Computed values

Q: What does HISS+SOC give for the (100) surface of HfPd2Cu (space group I4/mmm) (3.9 Å film)?
A: The work function is 4.27 eV.

Q: What does DFT-r2SCAN give for the (10-10) surface of Zr2Ga (space group P63/mmc) (4.2 Å film)?
A: The work function is 3.67 eV.

Task: estimate the DFT (LDA) result for the (100) surface of Co2Ni (space group I4/mmm) (3.7 Å film).
Answer: work function 4.44 eV

Q: What does DFT-HSE06 give for a NbRuCo(11-20) slab (space group P63/mmc) (8.4 Å thick film)?
A: The work function is 4.64 eV.

Q: What does HISS give for the (110) surface of Au2AgAl (space group P4/mmm) (6.6 Å film)?
A: The work function is 4.61 eV.

Task: estimate the DFT-r2SCAN result for a HfNiSi3(100) slab (space group Cmmm) (5.8 Å thick film).
Answer: work function 4.73 eV

Q: What does TM give for a Pd2AuSi4(10-11) slab (space group R-3m) (10.0 Å thick film)?
A: The work function is 4.86 eV.

Task: estimate the DFT-PBEsol result for a Zr4NbN4(100) slab (space group I4/m) (7.1 Å thick film).
Answer: work function 2.60 eV

Task: estimate the DFT-r2SCAN result for a (101)-oriented film of Ta4PtNi (about 8 Å thick, with copper in place of the outermost nickel).
Answer: work function 4.45 eV

Q: What does DFT (LDA) give for a (0001)-oriented film of Co3Pd (about 8 Å thick, with tungsten in place of the outermost palladium)?
A: The work function is 5.42 eV.

Task: estimate the DFT-PBEsol result for the (11-20) surface of ScMoC2 (space group P63/mmc) (4.7 Å film).
Answer: work function 3.89 eV

Task: estimate the MS-PBEl result for a (010) film of ReFeP (about 8 Å thick).
Answer: work function 4.78 eV

Task: estimate the r2SCAN+SOC result for a BaAuAl2Ge(100) slab (space group I4mm) (11.1 Å thick film).
Answer: work function 3.40 eV

Q: What does r2SCAN+SOC give for a Hf2PdSi2(100) slab (space group Immm) (7.6 Å thick film)?
A: The work function is 4.02 eV.

Q: What does DFT-HSE06 give for a Pd3AuBi6Sb2(0001) slab (space group R-3) (11.9 Å thick film)?
A: The work function is 4.22 eV.

Task: estimate the DFT-HSE06 result for a SrLa2Cu6(10-10) slab (space group P6/mmm) (12.8 Å thick film).
Answer: work function 3.11 eV

Q: What does DFT (LDA) give for a ZrTi2WN2(010) slab (space group Amm2) (13.8 Å thick film)?
A: The work function is 3.12 eV.

Q: What does DFT-r2SCAN give for a (110) film of Nb5Pd4As4 (about 7 Å thick, with Au for the outermost Pd)?
A: The work function is 4.68 eV.

Task: estimate the DFT (LDA) result for a CaZn2GaAl(100) slab (space group I-4m2) (10.1 Å thick film).
Answer: work function 3.73 eV

Q: What does DFT-r2SCAN give for a Ca5Zn4Ga(101) slab (space group P4/mmm) (3.5 Å thick film)?
A: The work function is 3.07 eV.

Task: estimate the DFT-PBEsol result for a Nb2MoGa2(101) slab (space group P4/mbm) (10.9 Å thick film).
Answer: work function 4.08 eV

Task: estimate the DFT-PBEsol result for a FePt3Ni4(010) slab (space group Immm) (7.5 Å thick film).
Answer: work function 5.21 eV

Q: What does DFT-r2SCAN give for a Sc3SeS2(100) slab (space group Immm) (7.4 Å thick film)?
A: The work function is 3.06 eV.

Q: What does DFT-PBEsol give for a MgY3Ir2RhZn2(010) slab (space group Amm2) (6.2 Å thick film)?
A: The work function is 3.24 eV.

Q: What does DFT-r2SCAN give for the (001) facet of ZrB12 (zirconium dodecaboride) (space group Fm-3m) (11.0 Å thick film)?
A: The work function is 5.31 eV.

Q: What does DFT-r2SCAN give for a (100)-oriented film of SnTe5 (about 11 Å thick, with sulfur in place of the outermost tellurium)?
A: The work function is 6.03 eV.

Q: What does DFT-r2SCAN give for a Pd3Ge(010) slab (space group Pnma) (7.8 Å thick film)?
A: The work function is 4.36 eV.

Q: What does DFT-PBEsol give for the (10-10) surface of Ca3AgGa3Sn2 (space group P-62m) (6.3 Å film)?
A: The work function is 3.49 eV.

In experiments on FeSi2 (Cmce), the work function is 4.7 eV (film, ultraviolet photoelectron spectroscopy).
Q: What does DFT-r2SCAN give for the (110) facet of FeSi2 (iron disilicide) (space group P4/mmm) (11.4 Å thick film)?
A: The work function is 4.92 eV.

Task: estimate the GAM result for a La2RhPtP2(11-20) slab (space group P-6m2) (4.1 Å thick film).
Answer: work function 3.50 eV

Q: What does DFT-HSE06 give for a TaCoNiAl(110) slab (space group F-43m) (8.3 Å thick film)?
A: The work function is 4.47 eV.

Q: What does DFT-r2SCAN give for an I_Te center (site 1 of 3) in a sheet of Ta2Te3 (1 of 18 replaced) (remark: doubtful)?
A: The work function is 4.42 eV.